DFT results

Formula  Symmetry  System  Functional  Remark  Result  experiment
ordered NbSe$_{0.5}$Te$_{1.5}$  -  nanosheet  DFT-r2SCAN  -  theoretical band-gap energy 0.00 eV  -
cobalt monosilicide  P6$_{3}$/mmc, hexagonal  started as NiAs type  DFT-r2SCAN  -  DOS within ~0.2 eV of E$_{F}$ 0.467 states/eV per atom; Fermi-surface average of v$_{F}$ 5.743 10⁵ m/s  -
HfSi$_{5}$N$_{8}$  Pm, monoclinic  on the lattice of GeSi5N8  DFT-PBE  -  harmonic average of the effective mass of holes over crystal directions 1.170 m0  -
ScIn3Ga2P6  Cm  -  PET-OMAD-S+D3(BJ) (machine-learned potential)  -  isotropic shear modulus μ (Hill approximation) 24.04 GPa; E$_{Hill}$ 64.88 GPa; Poisson's ratio (Hill) 0.349; longitudinal sound velocity v$_{l}$ (polycrystalline) 4.907 km/s; isotropic aggregate V$_{S}$ 2.361 km/s; θ$_{D}$^el 278.2 K  -
RhCuAl$_{4}$  I422, tetragonal  -1% uniaxial strain along [001]  DFT-PBE  -  theoretical band-gap energy 0.00 eV  -
wolframite-type nickel(II) tungstate  -  -1.2% uniaxial strain along [001]  mBJ  -  largest local magnetic moment (spin contribution) 1.797 Bohr magnetons  NiWO4 (P2/c): ordered moment = 2.25 μB (for Ni, by neutron diffraction, on a single crystal)
cobalt disilicide  I4/mmm, tetragonal  -  GFN1-xTB (tight binding)  -  isotropic shear modulus μ (Hill approximation) 38.43 GPa; E$_{Hill}$ 106.2 GPa; energy difference ΔE with respect to the fluorite structure 305.1 meV atom⁻¹; Poisson's ratio (Hill) 0.381; longitudinal sound velocity v$_{l}$ (polycrystalline) 6.382 km/s; isotropic aggregate V$_{S}$ 2.794 km/s  CoSi2 (Fm-3m): Young's modulus = 160 GPa
potassium hexachloromolybdate(IV)  Fm-3m, cubic  -  PET-OMat-S (machine-learned potential)  -  average volume per atom 28.2 Å3/atom  volume = 26.55 Å³/atom (diffraction)
Pb$_{7}$S$_{4}$Se$_{3}$  R-3m, rhombohedral  -3% uniaxial strain along [11-20], other dimensions held  SevenNet-0 (machine-learned potential)  -  strain energy 6.187 meV atom⁻¹; uniaxial normal stress (compression negative) -2.393 GPa  -
WMoTe4  P-6m2  -  r2SCAN+rVV10  doubtful  harmonic average of the effective mass of holes over crystal directions 0.544 m0  -
InB$_{7}$P$_{5}$As$_{3}$  Cm, monoclinic  -  DFT-PBE  -  mean distance between the boron site and the 4 closest atoms 2.056 Å  -
SrCeH6  R-3m  +3.38% shear strain between [0001] and [1-100]  DFT-PBEsol  doubtful  DOS within ~0.2 eV of E$_{F}$ 0.338 states/eV per atom; spin polarization P close to the Fermi level 57.97 %  -
LaRu$_{2}$Cd$_{2}$B  P4/mmm, tetragonal  -  DFT-PBEsol  -  bulk modulus K 136 GPa  -
NbAlN$_{2}$  P3m1, trigonal  on the lattice of NbVN2  DFT-PBE  -  DOS within ~0.2 eV of E$_{F}$ 0.519 states/eV per atom; Fermi-surface average of v$_{F}$ 2.878 10⁵ m/s; Drude plasma energy ħω_p averaged over directions 3.327 eV; ħω_p,ab 3.349 eV; intraband plasma energy for polarisation parallel to the c axis 3.283 eV; direction-averaged ρλ 14.33 10⁻¹⁶ Ω m²  -
ordered In$_{0.4}$Ga$_{0.2}$Al$_{0.4}$As  Imm2, orthorhombic  -  DFT-PBEsol  -  harmonic average of the effective mass of holes over crystal directions 0.096 m0  -
ordered Hf$_{0.5}$Ti$_{0.5}$SiO$_{4}$  I-4m2, tetragonal  -  WC  -  theoretical lowest direct bandgap 2.767 eV  -